{"compound": "PtCu3", "space_group": "Pm-3m, no. 221", "method": "PBE+D3", "lattice constant a [Å]": 3.671, "experiment": "a = 3.68 Å (cP4)"}
{"compound": "Cs2ZnGe3S8", "space_group": "P2_1/c, no. 14", "system": "at the r2SCAN+rVV10 geometry", "method": "r2SCAN0", "remark": "it relaxed far from the starting structure", "calculated band gap [eV]": 4.1, "experiment": "Cs2ZnGe3S8 (phase not stated): band gap = 3.32 eV"}
{"compound": "monoclinic copper(II) oxide", "method": "r2SCANh", "remark": "it relaxed far from the starting structure", "calculated least direct gap [eV]": 2.02}
{"compound": "elemental silicon (Si)", "method": "vdW-DF-cx", "elastic constant C33 [GPa]": 155, "elastic constant C44 [GPa]": 74.5, "elastic constant C66 [GPa]": 74.5, "experiment": "C33 = 166.1 GPa (single crystal, sample axes, axes 1 and 2 not cube axes, laser ultrasonics group velocity), C44 = 79.6 GPa (single crystal, 298 K, adiabatic)"}
{"compound": "NaCl-type ytterbium monotelluride", "method": "PBE0", "remark": "without LO-TO splitting", "top optical phonon [cm⁻¹]": 103, "experiment": "zone-centre TO phonon = 98 cm⁻¹ (IR)"}
{"compound": "InF3", "space_group": "R-3c", "method": "vdW-DF-cx", "volume [Å³ per atom]": 15, "experiment": "volume = 15.19 Å³/atom (diffraction)"}
{"compound": "SrHI3O9", "space_group": "P21/c", "method": "rev-vdW-DF2", "energy of formation [eV per atom]": -1.0}
{"compound": "MnPS3", "space_group": "C2/m", "method": "PBEsol", "remark": "in its own antiferromagnetic order", "net moment [μB per atom]": 0.0}
{"compound": "CaC2-type potassium dioxide", "method": "HSEsol", "calculated band gap [eV]": 2.1}
{"compound": "B1 lanthanum monosulphide", "method": "revTPSS", "bulk modulus [GPa]": 85, "experiment": "bulk modulus = 83 GPa (fcc)"}
{"compound": "cubic perovskite BZO", "system": "at the r2SCAN geometry", "method": "HSE06", "calculated least direct gap [eV]": 4.97, "experiment": "smallest direct gap = 4.86 eV (cubic perovskite, UV-visible transmittance)"}
{"compound": "C15 GdRh2", "method": "PBEsol", "energy of formation [eV per atom]": -0.7, "experiment": "formation enthalpy = -196.2 kJ/mol (powder, direct synthesis calorimetry)"}
{"compound": "Ba2InSbSe5", "space_group": "Cmc21", "method": "PBE+D3", "volume [Å³ per atom]": 30, "experiment": "volume = 29.56 Å³/atom (153 K, diffraction)"}
{"compound": "orthorhombic perovskite sodium magnesium trifluoride", "method": "LAK", "lattice constant a [Å]": 5.456, "lattice constant b [Å]": 7.567, "lattice constant c [Å]": 5.287, "experiment": "a = 5.492, b = 7.674, c = 5.365 Å (diffraction, on the paper's own axes)"}
{"compound": "CuN3", "space_group": "I41/a", "method": "PBEsol", "remark": "of the electrons alone, at long wavelengths", "refractive index": 2.34, "birefringence": 1.12}
{"compound": "CeRh3", "space_group": "Pm-3m", "method": "rev-vdW-DF2", "energy of formation [eV per atom]": -0.6}